When NdRu₂O₅ (Pnma) is calculated with HSE, the cell volume per atom is 12.2 Å^3/atom.
When Ti3N2 (R-3c) is calculated with r²SCAN, the cell volume per atom is 11.1 Å^3/atom.
When NaCl-type CoH is calculated with r²SCAN, the cell volume per atom is 6.7 Å^3/atom.
We ran r²SCAN on Li5Cd4Al2VS12 (P2) and found that its cell volume per atom is 21.8 Å^3/atom.
When PtC (P312) is calculated with r2SCAN+rVV10, the cell volume per atom is 12.3 Å^3/atom.
We ran r²SCAN on Co₂CuGe₃ (Pmc2₁) and found that its cell volume per atom is 13.5 Å^3/atom.
We ran GGA-PBEsol on VMn2 (I4/mmm) and found that its cell volume per atom is 11.1 Å^3/atom.
When HgCdO₂ (Pmma) is calculated with r2SCAN+rVV10, the cell volume per atom is 13.7 Å^3/atom. Experiment gives HgCdO2 (C2/m) a volume of 15.04 Å³/atom (diffraction).
When Ge₂N (Pm) is calculated with r²SCAN, the cell volume per atom is 16.6 Å^3/atom.
We ran r2SCAN+U+rVV10 on scacchite (MnCl₂) and found that its cell volume per atom is 22.9 Å^3/atom.
We ran r2SCAN+rVV10 on Mg₂Ti(CN₂)N₂ (P2/c) and found that its cell volume per atom is 10.0 Å^3/atom.
When KMnFe₄O₈ (P2₁/c) is calculated with r2SCAN+U, the cell volume per atom is 12.3 Å^3/atom.
We ran r2SCAN+rVV10 on NiMnTe₃ (P3̄) and found that its cell volume per atom is 26.4 Å^3/atom.
We ran r2SCAN+rVV10 on Bi₂MnSnS₆ (P1̄) and found that its cell volume per atom is 22.4 Å^3/atom.
We ran r²SCAN on LiBe₂AlO₄ (I4̄) and found that its cell volume per atom is 8.1 Å^3/atom.
When Hf₄VC₃As₂ (P3̄m1) is calculated with GGA-PBEsol, the cell volume per atom is 14.0 Å^3/atom.
When ZnZrTe₃ (Pc) is calculated with r2SCAN+rVV10, the cell volume per atom is 31.0 Å^3/atom.
We ran r²SCAN on KSr₅Ru₃Ta₂O₁₈ (R3) and found that its cell volume per atom is 13.1 Å^3/atom.
When Sr2Mo2O5 (C2/c) is calculated with r²SCAN, the cell volume per atom is 13.9 Å^3/atom.
When MnFe₂Se₄ (Pban) is calculated with r2SCAN+rVV10, the cell volume per atom is 24.5 Å^3/atom.
When CaGeO3 (C2/c) is calculated with r²SCAN, the cell volume per atom is 13.4 Å^3/atom. In the lab, CaGeO3 (Pnma) shows a volume of 10.32 Å³/atom (diffraction).
When GaNbMoO7 (P1) is calculated with r2SCAN+rVV10, the cell volume per atom is 11.1 Å^3/atom.
We ran r²SCAN on HoNiPb₅ (P3) and found that its cell volume per atom is 28.1 Å^3/atom.
We ran r2SCAN+U on NiCr2ZrO6 (P-3m1) and found that its cell volume per atom is 12.8 Å^3/atom.
We ran r²SCAN on SnTcO₄ (I4₁md) and found that its cell volume per atom is 11.6 Å^3/atom.
When Mg₃Hf₅B₈ (P6̄m2) is calculated with r²SCAN, the cell volume per atom is 13.0 Å^3/atom.
When VBeSi4 (I4/mcm) is calculated with r²SCAN, the cell volume per atom is 13.9 Å^3/atom.
When CaBeMn₃O₈ (R3̄m) is calculated with HSE, the cell volume per atom is 10.2 Å^3/atom.
When MgGa₂TiO₆ (P2/c) is calculated with r2SCAN+rVV10, the cell volume per atom is 10.3 Å^3/atom.
We ran r2SCAN+rVV10 on Pt₂O₂(SeO₃) (Cmcm) and found that its cell volume per atom is 13.4 Å^3/atom.
When SrRu₂O₄ (I4₁) is calculated with r²SCAN, the cell volume per atom is 13.4 Å^3/atom.
When Ge3WN6 (Pm) is calculated with r²SCAN, the cell volume per atom is 12.4 Å^3/atom.